DFT results

orthorhombic CrMoN2 (chromium molybdenum nitride) (Pmm2) / MACE-MPA-0 (machine-learned potential) / V/N: 9 Å³ per atom
orthorhombic CrTaO4 (chromium tantalum oxide) (Pmn21) / DFT-PBEsol (remark: without LO-TO splitting) / top zone-centre optical mode: 740 cm⁻¹
rhombohedral CoNiSi4 (cobalt nickel silicide) (R-3m), under uniaxial strain of -1% in the [11-20] direction / MACE-MPA-0 (machine-learned potential) / V/N: 13 Å³ per atom
K3TaNb2O9 (Amm2), +1.5% biaxial strain in the (100) plane / DFT-r2SCAN / unit cell dimension a: 3.950 angstrom / lattice parameter b: 17.33 angstrom / unit cell dimension c: 5.791 angstrom / volumetric mass density: 5.263 g/cm³ / mean NN distance: 2.076 angstrom / minimum distance from K to its nearest neighbors: 2.744 angstrom
cubic ordered Mg0.75Zn0.25O (Pm-3m), uniaxially strained by +2.4% along [111], zero transverse strain / DFT-PBEsol / E_strained − E_unstrained: 5.329 meV per atom / uniaxial stress (+ tensile, − compressive): 7.877 GPa
hexagonal intermetallic PdCo5 (P-6m2), +1.2% biaxial strain parallel to (11-20) / DFT-PBE / unit cell dimension a: 2.587 angstrom / unit cell dimension c: 12.45 angstrom / volumetric mass density: 9.328 g/cm³ / mean NN distance: 2.477 angstrom / minimum distance from Pd to its nearest neighbors: 2.546 angstrom / longest Pd–X distance (X = first-shell neighbor): 2.702 angstrom
monoclinic TaSbO5 (Pm), -0.8% biaxial strain parallel to (100) / DFT (LDA) / average electron effective mass: 0.49 mₑ
monoclinic ordered NbAs0.25P0.75 (C2), under uniaxial strain of -1% in the [010] direction / DFT-PBE / V/N: 16 Å³ per atom
orthorhombic intermetallic TaMo (Cmmm) / DFT-PBE / unit cell dimension a: 3.233 angstrom / lattice parameter b: 4.674 angstrom / unit cell dimension c: 4.472 angstrom / volumetric mass density: 13.61 g/cm³ / mean NN distance: 2.759 angstrom
monoclinic FeNiSi2O6 (C2/c) / PBE+U / V/N: 11 Å³ per atom
cubic intermetallic ZrCd3 (Pm-3m) / DFT-PBE / unit cell dimension a: 4.427 angstrom / volumetric mass density: 8.199 g/cm³ / mean NN distance: 3.131 angstrom
orthorhombic CoNi3B2 (cobalt nickel boride) (Fmm2) / DFT-r2SCAN / near-Fermi-level density of states (DOS, window half-width ≈ 0.2 eV): 0.530 states/eV per atom / spin polarization near the Fermi level: -15.36 % / largest local magnetic moment (spin contribution): 1.367 Bohr magnetons
monoclinic LaTa3O9 (lanthanum tantalum oxide) (C2/m), under uniaxial strain of -0.8% in the [001] direction / DFT-PBEsol / V/N: 14 Å³ per atom; vs expt.: unstrained LaTa3O9 (Pnma): volume = 12.11 Å³/atom (diffraction)
CoAlNi (P3m1) / DFT-PBE (remark: doubtful: it includes the strain energy of another functional's geometry) / heat of formation: -0.1 eV per atom
Mg2TiGeO6 (R3) / mBJ / computed minimum vertical band gap: 4.416 eV
W3Mo5N8 (P-3m1) / DFT-PBEsol / V/N: 10 Å³ per atom
Sc3AlN4 (C2/m), -2.4% biaxial strain in the (001) plane, other dimensions held / PET-OMat-S (machine-learned potential) / lowest q = 0 optical phonon frequency ν_opt (minus sign if imaginary): 192.7 cm⁻¹
Pt6AgZn (P4/mmm), +1% uniaxial strain along [100] / DFT-PBEsol / near-Fermi-level density of states (DOS, window half-width ≈ 0.2 eV): 0.781 states/eV per atom / E_strained − E_unstrained: 0.626 meV per atom / uniaxial stress (+ tensile, − compressive): 1.366 GPa
trigonal ordered Mg0.5Zn0.5O (P3m1), under uniaxial strain of -0.8% in the [11-20] direction / rigid-ion Morse (force field) / E_strained − E_unstrained: 0.220 meV per atom / uniaxial stress (+ tensile, − compressive): -0.746 GPa
tetragonal BaCaW2O8 (barium calcium tungsten oxide) (I-4), 10 GPa / DFT-PBEsol / direction-averaged hole mass mh (harmonic mean): 1.681 mₑ
rhombohedral GaBAs2 (R3m) / PBE+D3 (remark: without LO-TO splitting) / top zone-centre optical mode: 633 cm⁻¹
triclinic Li3GaAs2Mo2O14 (P-1) / DFT-PBE (remark: doubtful) / direction-averaged hole mass mh (harmonic mean): 3.322 mₑ
TiW2MoS8 (P3m1) / optB88-vdW / V/N: 18 Å³ per atom
HfSSe, sheet, +1% biaxial strain in its plane / PET-MAD-S 1.6 (machine-learned potential) (remark: without LO-TO splitting) / top zone-centre optical mode: 298 cm⁻¹
tetragonal LiBeP (lithium beryllium phosphide) (P4/nmm), fixed LiBeAs cell / PET-OMat-S (machine-learned potential) / polycrystalline shear modulus in the Voigt-Reuss-Hill approximation: 33.09 GPa / Hill-averaged Young's modulus: 77.99 GPa / elastic tensor component C11: 120.9 GPa / elastic tensor component C12: 0.06 GPa / elastic tensor component C13: 10.82 GPa / elastic tensor component C33: 81.94 GPa
rhombohedral ordered Cd0.75Hg0.25Se (R-3m) / DFT-PBEsol / V/N: 22 Å³ per atom
cubic YFeO3 (yttrium iron oxide) (Pm-3m) / PBE+U (remark: doubtful) / V/N: 12 Å³ per atom; vs expt.: YFeO3 (Pnma): volume = 11.19 Å³/atom (diffraction)
ZrTa2N3 (P-3m1) / DFT-PBE / heat of formation: -1.2 eV per atom
metacinnabar (HgS), fixed CdS cell / optB88-vdW / polycrystalline shear modulus in the Voigt-Reuss-Hill approximation: 9.95 GPa / Hill-averaged Young's modulus: 28.35 GPa / elastic tensor component C11: 68.98 GPa / elastic tensor component C12: 59.59 GPa / elastic tensor component C44: 16.36 GPa / Poisson's ratio (Voigt–Reuss–Hill average): 0.425; vs expt.: unstrained HgS (cubic, F-43m): C11 = 81.3 GPa, C12 = 62.2 GPa, C44 = 26.4 GPa
hexagonal intermetallic LaInGa (P-6m2) / PET-OMat-S (machine-learned potential) / V/N: 27 Å³ per atom
GeSiC2 (P3m1) / PET-MAD-S 1.6 (machine-learned potential) / V/N: 11 Å³ per atom
tetragonal Sr2SnTiO6 (strontium tin titanium oxide) (P4/mmm) / DFT-PBEsol / computed minimum vertical band gap: 2.274 eV